{"compound": "Ni₂O₄Zn", "space_group": "No. 74", "system": "-2.25% uniaxial strain along [100]", "method": "r2SCAN", "net spin moment [μB/atom]": 0.12}
{"compound": "Bi₂GeI₂Sb₂", "space_group": "No. 166", "system": "-1.6% biaxial strain in the (0001) plane", "method": "rev-vdW-DF2", "unit cell dimension a [Å]": 4.304, "lattice parameter c [Å]": 43.09, "ρ_calc [g/cm3]": 7.118, "average distance from each atom to its closest neighbor [Å]": 3.086, "shortest bond length from Ge to its first coordination sphere [Å]": 2.969, "longest Ge–X distance (X = first-shell neighbor) [Å]": 2.969}
{"compound": "AgAuPdSn", "space_group": "No. 156", "method": "r2SCAN", "density of electronic states g(E) within roughly 0.2 eV on either side of the Fermi level [states/eV per atom]": 0.403, "avg. Fermi velocity vF [10⁵ m/s]": 8.188}
{"compound": "CuBr", "space_group": "P63/mmc", "method": "PBEsol", "V/N [A^3/atom]": 20.9, "experiment": "CuBr (F-43m): volume 23.09 Å³/atom (diffraction)"}
{"compound": "Cd₂MgSe₆Zn₃", "space_group": "No. 157", "method": "LDA", "E_form [eV per atom]": -0.69}
{"compound": "cubic CMo", "space_group": "No. 225", "method": "r2SCAN", "density of electronic states g(E) within roughly 0.2 eV on either side of the Fermi level [states/eV per atom]": 0.627, "avg. Fermi velocity vF [10⁵ m/s]": 6.018}
{"compound": "BiMnSbTe₄", "system": "two-dimensional (2D) nanosheet", "method": "PBE+U", "net spin moment [μB/atom]": 0.71}
{"compound": "NbO₄Ti", "space_group": "No. 65", "method": "PBE", "E_form [eV per atom]": -2.81}
{"compound": "Al₈LaMn₄", "space_group": "No. 139", "system": "-2.25% biaxial strain in the (001) plane", "method": "PBEsol", "(001) out-of-plane strain [%]": 0.928}
{"compound": "Ca₂CrNiO₆", "space_group": "No. 123", "method": "PET-OMat-S (machine-learned potential)", "elastic modulus C44 [GPa]": 55.18}
{"compound": "GeSiO4", "space_group": "P63", "system": "-1.5% biaxial strain in the (0001) plane", "method": "rigid-ion Morse (force field)", "remark": "doubtful", "strain energy [meV per atom]": 4.273, "average in-plane stress (σxx + σyy)/2 (tensile > 0) [GPa]": -1.650}
{"compound": "HfNbCN", "space_group": "P4/mmm", "method": "PET-MAD-S 1.6 (machine-learned potential)", "lowest ω_opt(Γ) (< 0 if imaginary) [cm-1]": 135.4}
{"compound": "CaGeMg", "space_group": "No. 216", "method": "r2SCAN", "CBM effective mass [m_0]": 0.35}
{"compound": "As₂F₁₂LiNa", "space_group": "No. 166", "system": "at 3 GPa", "method": "HSE06@PBE", "calculated band gap Eg [eV]": 7.44}
{"compound": "Au₂In₂O₃Te₃", "space_group": "No. 5", "method": "PBEsol", "E_form [eV per atom]": -0.49}
{"compound": "Cs2CuPBr6", "space_group": "P4/mmm", "method": "WC", "density of electronic states g(E) within roughly 0.2 eV on either side of the Fermi level [states/eV per atom]": 0.163}
{"compound": "Hg₂S₆TeZn₅", "space_group": "No. 160", "method": "PBEsol", "E_form [eV per atom]": -0.53}
{"compound": "Fe₆NbPb₆", "space_group": "No. 191", "method": "vdW-DF-cx", "net spin moment [μB/atom]": 1.16}
{"compound": "B1 OSr", "system": "at 10 GPa", "method": "rigid-ion Morse (force field)", "V/N [A^3/atom]": 15.4, "experiment": "OSr (Fm-3m) at ambient pressure: volume 14.99 Å³/atom (diffraction)"}
{"compound": "O₄SiTi", "space_group": "No. 5", "system": "+4.5% uniaxial strain along [001], other dimensions held", "method": "optB88-vdW", "calculated band gap Eg [eV]": 3.46}
{"compound": "AuInS₂", "space_group": "No. 156", "method": "PBE", "B0 [GPa]": 27}
{"compound": "ZnGeN2", "space_group": "P-6m2", "system": "at 12 GPa", "method": "r2SCAN+D3(BJ)", "density of electronic states g(E) within roughly 0.2 eV on either side of the Fermi level [states/eV per atom]": 0.270, "avg. Fermi velocity vF [10⁵ m/s]": 4.087}
{"compound": "In4PAs2Sb", "space_group": "P3m1", "system": "P3m1 order with 40% unlike pairs", "method": "PET-MAD-S 1.6+D3(BJ) (machine-learned potential)", "ΔE relative to the P3m1 ordered structure (20% unlike pairs) [meV per atom]": -1.410}
{"compound": "Ga₂InLu₂N₇Sc₂", "space_group": "No. 44", "method": "LAK", "calculated minimum direct band gap [eV]": 1.755}